{"compound": "Cs4TaSb3N8", "space_group": "P-4", "method": "B3LYP", "computed lowest direct bandgap [eV]": 3.088}
{"compound": "SmCsSe2", "space_group": "R-3m", "method": "PET-OMat-S (machine-learned potential)", "V/N [Å³ per atom]": 34.5}
{"compound": "CdSc2Zr", "space_group": "P4/mmm", "system": "(001) biaxial strain, ε_∥ = +2.25%, ε_⊥ = 0", "method": "hybrid DFT (HSE06)", "mean density of states in a window of roughly ±0.2 eV centred on E_F [states/eV per atom]": 0.549, "⟨v_F⟩ [10⁵ m/s]": 3.648}
{"compound": "FeCo3", "space_group": "P4/mmm", "method": "DFT-PBEsol", "remark": "not the ground state", "V/N [Å³ per atom]": 10.3}
{"compound": "Pb2Zn4SSe5", "space_group": "Cm", "system": "in the Cd2Zn4SSe5 lattice", "method": "DFT (r2SCAN)", "computed lowest direct bandgap [eV]": 1.638}
{"compound": "Mg2SiS4", "space_group": "P-3m1", "system": "uniaxial [11-20] strain of +2%", "method": "PET-OMat-S+D3(BJ) (machine-learned potential)", "E(ε) − E(0) [meV atom⁻¹]": 1.378, "σ_uniaxial (tensile > 0) [GPa]": 1.128}
{"compound": "Rb2MgZnF6", "space_group": "Fm-3m", "method": "DFT (r2SCAN)", "computed lowest direct bandgap [eV]": 6.551}
{"compound": "Ti3Pt", "space_group": "Cmcm", "method": "PET-OMat-S (machine-learned potential)", "lowest zone-center optical phonon frequency (negative if imaginary) [cm^-1]": 35.28}
{"compound": "Hf2GaN", "space_group": "P6_3/mmc", "method": "PET-OMat-S (machine-learned potential)", "elastic constant C44 [GPa]": 110.2, "ν_VRH": 0.246, "longitudinal wave velocity of the polycrystalline aggregate [km/s]": 4.889, "speed of sound (shear waves, polycrystal) [km/s]": 2.836, "Debye temperature Θ_D from the average sound velocity [K]": 375.1}
{"compound": "MgAt2", "space_group": "P-3m1", "method": "r2SCAN+D3(BJ)", "V/N [Å³ per atom]": 37.4}
{"compound": "cadmium germanium diarsenide", "space_group": "Ama2", "method": "DFT (r2SCAN)", "optical reflectance for 589 nm light [%]": 32.80, "refractive index at a wavelength of 589 nm": 3.336, "extinction coefficient k at 589 nm": 1.028, "refractive index at a wavelength of 193 nm": 1.397, "extinction coefficient k at 193 nm": 2.328, "experiment": "CdGeAs2 (chalcopyrite, I-42d): refractive index = 3.6 (mid-infrared)"}
{"compound": "SnSiO4", "space_group": "P4122", "method": "PBEsol+D3(BJ)", "remark": "doubtful: it includes the strain energy of another functional's geometry", "heat of formation [eV atom⁻¹]": -1.78}
{"compound": "RuAgCo", "space_group": "Pmm2", "method": "PET-OMat-S (machine-learned potential)", "V/N [Å³ per atom]": 14.3}
{"compound": "Pb2Mg4SSe5", "space_group": "P3m1", "system": "on the lattice of Pb2Cd4SSe5", "method": "hybrid DFT (HSE06)", "computed band-gap energy [eV]": 1.66}
{"compound": "WMoS6", "space_group": "P3m1", "method": "hybrid DFT (HSE06)", "computed band-gap energy [eV]": 0.51}
{"compound": "β-caesium lead bromide", "method": "DFT (r2SCAN)", "V/N [Å³ per atom]": 40.8, "experiment": "CsPbBr3 (Pnma): volume = 39.66 Å³/atom (293 K, diffraction)"}
{"compound": "Y3CoAg2", "space_group": "P4/mmm", "method": "DFT (r2SCAN)", "speed of sound (shear waves, polycrystal) [km/s]": 2.274, "Debye temperature Θ_D from the average sound velocity [K]": 268.3}
{"compound": "SrHOBr", "space_group": "P63mc", "method": "optB88-vdW", "V/N [Å³ per atom]": 20.2}
{"compound": "Y4PSe2O", "space_group": "P2/m", "method": "MACE-MPA-0 (machine-learned potential)", "bulk modulus K [GPa]": 85}
{"compound": "MoTi2NbN4", "space_group": "R3m", "method": "SevenNet-0 (machine-learned potential)", "elastic constant C44 [GPa]": 105.2, "ν_VRH": 0.367, "longitudinal wave velocity of the polycrystalline aggregate [km/s]": 7.096, "speed of sound (shear waves, polycrystal) [km/s]": 3.254, "Debye temperature Θ_D from the average sound velocity [K]": 503.8}
{"compound": "Pd2PtCd2Se8", "space_group": "C2/m", "method": "vdW-DF", "remark": "doubtful: it includes the strain energy of another functional's geometry", "heat of formation [eV atom⁻¹]": -0.21}
{"compound": "MnSe", "space_group": "P-3m1", "system": "+1% biaxial strain in the (0001) plane", "method": "rev-vdW-DF2", "V/N [Å³ per atom]": 22.9, "experiment": "unstrained MnSe (P63mc): volume = 24.70 Å³/atom (diffraction)"}
{"compound": "CoFe4Ni3", "space_group": "C2", "method": "DFT-PBEsol", "mean density of states in a window of roughly ±0.2 eV centred on E_F [states/eV per atom]": 0.976, "spin polarisation in the vicinity of the Fermi level [%]": -50.78, "max. atomic spin moment m_s [μ_B]": 2.532}
{"compound": "GeSSe", "space_group": "Ima2", "method": "rVV10", "electron band mass [m0]": 0.51}
{"compound": "Co4Pt5Zn", "space_group": "P4/mmm", "method": "DFT (LDA)", "longitudinal wave velocity of the polycrystalline aggregate [km/s]": 5.052, "speed of sound (shear waves, polycrystal) [km/s]": 2.684, "Debye temperature Θ_D from the average sound velocity [K]": 381.7}
{"compound": "MgSn2Br6", "space_group": "C2/m", "method": "DFT (LDA)", "V/N [Å³ per atom]": 27.9}
{"compound": "W5CoRu5Pt", "space_group": "Imm2", "system": "in the Nb5CoRu5Pt lattice", "method": "DFT (LDA)", "magnetic moment [μB/atom]": 0.09}
{"compound": "Ta2Ga", "space_group": "I4/mmm", "method": "hybrid DFT (HSE06)", "bulk modulus K [GPa]": 188}
{"compound": "UPdSb2", "space_group": "P4/nmm", "system": "(001) biaxial strain, ε_∥ = +3%, ε_⊥ = 0", "method": "HSE12s", "computed band-gap energy [eV]": 0.00}
{"compound": "Ag4In3Sb", "space_group": "Cmmm", "method": "PET-OMat-S (machine-learned potential)", "heat of formation [eV atom⁻¹]": 0.09}
{"compound": "SiGe7", "space_group": "P-4m2", "system": "under 6 GPa", "method": "rSCAN", "V/N [Å³ per atom]": 21.0}
{"compound": "copper vanadium selenide", "space_group": "Imm2", "method": "DFT-PBEsol", "mean density of states in a window of roughly ±0.4 eV centred on E_F [states/eV per atom]": 0.439}